DFT results

Task: estimate the GGA-PBEsol result for a Si-for-B substitution (Si_B) in PbB2GeO6 (space group R-3) (substitution level 1/8).
Answer: unit-cell edge length a 4.825 Å, lattice constant c 17.10 Å, mean dopant-site bond length (CN = 3) 1.708 Å and volumetric strain based on volume per atom 4.184 %

Q: What does GGA-PBEsol give for a neutral O-site vacancy (V_O) (site 2 of 6) in Mg2BiSb3O12 (space group Cmm2) (cell size N_atoms = 36)?
A: The calculated energy gap between occupied and unoccupied states is 0.159 eV.

Q: What does GGA-PBE give for EuAu5 (space group P6/mmm) (remark: doubtful)?
A: The DOS within ~0.4 eV of EF is 0.906 states/eV per atom and the spin polarization near EF is 58.76 %.

Task: estimate the GGA-PBE result for H2YGaO4 (space group Pm).
Answer: average distance from Y to its 6 nearest neighbors 2.279 Å and average distance from Ga to its 6 nearest neighbors 2.084 Å

Q: What does LAK give for m-zirconia(001) (film 10.4 angstroms in thickness) (remark: doubtful: it includes the strain energy of another functional's geometry)?
A: The E_surf is 1.42 J/m^2.
Experimentally, ZrO2 (monoclinic, P21/c) has a mean surface energy of 1.9 J/m² (surface enthalpy, derived from calorimetric data).

Task: estimate the LAK result for As substituting for S (3-fold site) in a sheet of Bi4S3Te3 (1 in 6) (remark: doubtful: the moment doesn't fit the electron count, so bands are partly filled on this k-mesh).
Answer: total spin magnetic moment of the cell 0.778 μ_B and maximum spin magnetic moment on a single atom 0.082 μ_B

Task: estimate the r2SCAN+rVV10 result for beta-tin nitride(0001) (space group P63/m) (film 8.6 angstroms in thickness).
Answer: electron affinity χ 5.65 eV

Task: estimate the rSCAN result for NbW2SnS8 (space group P-6m2).
Answer: DOS within ~0.4 eV of EF 0.220 states/eV per atom

Task: estimate the HSE result for NiAs-type iron telluride.
Answer: net spin moment 1.28 μB per atom

Task: estimate the PET-OMAD-S (machine-learned potential) result for Mg2Cd4Zn4TeS9 (space group R3m) (far pair) (remark: doubtful: the cells may differ in a second way, such as a distortion that only some of them made, so their differences needn't come from the stated change).
Answer: pairwise interaction energy ΔE_int (positive = repulsive) -0.468 eV

Q: What does GGA-PBE give for a neutral P vacancy (5-fold site) in CuP2 (space group P21/c) (24-atom cell)?
A: The calculated largest eigenvalue gap in the neighborhood of the Fermi level is 0.405 eV and the calculated energy gap between occupied and unoccupied states is 0.000 eV.
In experiments on undoped CuP2 (P21/c), the band gap is 1.51 eV (optical absorption edge at room temperature).

Task: estimate the LAK result for ZrTi3N4 (space group Pm-3m).
Answer: DOS within ~0.4 eV of EF 0.421 states/eV per atom

Q: What does GGA-PBEsol give for a neutral N-site vacancy (V_N) (next to 3 Al and 1 Sc) in ScAlN2 (space group P3m1) (cell size N_atoms = 36)?
A: The total spin magnetic moment of the cell is 0.999 μ_B and the maximum spin magnetic moment on a single atom is 0.173 μ_B.

Q: What does r²SCAN give for the (001) surface of Na2S (space group Pnma) (16.6 Å film) (remark: doubtful: it includes the strain energy of another functional's geometry)?
A: The E_surf is 0.45 J/m^2.

Task: estimate the GGA-PBEsol result for the (110) surface of Mn2NiZn (space group P4/mmm) (4.1 Å film).
Answer: workfunction 4.14 eV

Task: estimate the GGA-PBEsol result for alpha-germanium telluride(11-20) (space group R3m) (film 8.4 angstroms in thickness).
Answer: E_vac − E_VBM 4.72 eV

Q: What does GGA-PBEsol give for rhombohedral aluminum carbide(11-20) (film 6.7 angstroms in thickness)?
A: The E_surf is 1.95 J/m^2.

Task: estimate the r²SCAN result for Ti2CN (space group R-3m).
Answer: DOS within ~0.2 eV of EF 0.309 states/eV per atom and Fermi-surface average of vF 6.409 10⁵ m/s

Q: What does PBE+D3(BJ) give for a neutral Ti-site vacancy (V_Ti) in titanium disulfide (space group P-3m1) (cell size N_atoms = 27)?
A: The DOS within ~0.4 eV of EF is 0.367 states/eV per atom.

Task: estimate the PET-OMat-S (machine-learned potential) result for AlGa3N4 (space group P-43m).
Answer: volume per atom 11.5 Å³/atom

Task: estimate the GGA-PBEsol result for lithium borocarbide(11-20) (space group P63/mmc) (film 4.1 angstroms in thickness) (remark: doubtful: it includes the strain energy of another functional's geometry).
Answer: E_surf 3.42 J/m^2

Q: What does GGA-PBEsol give for a Zr-for-Hf substitution (Zr_Hf) in tetratantalum hafnium pentacarbide (space group R-3m) (substitution level 1/4)?
A: The ΔE_sub is 0.14 eV.

Task: estimate the GGA-PBEsol result for Mg2SnO2Se2 (space group Cm).
Answer: crystal density 3.977 g cm⁻³, average nearest-neighbor distance 2.116 Å, unit-cell edge length a 11.07 Å, cell parameter along the b axis 9.212 Å, lattice constant c 5.853 Å and conventional-cell β 91.05 degrees

Task: estimate the PBEsol+D3 result for a neutral Ga-site vacancy (V_Ga) in GaBP2 (space group R3m) (supercell size: 28 atoms, reference: pure elements) (remark: doubtful: it includes the strain energy of another functional's geometry).
Answer: E_form 1.56 eV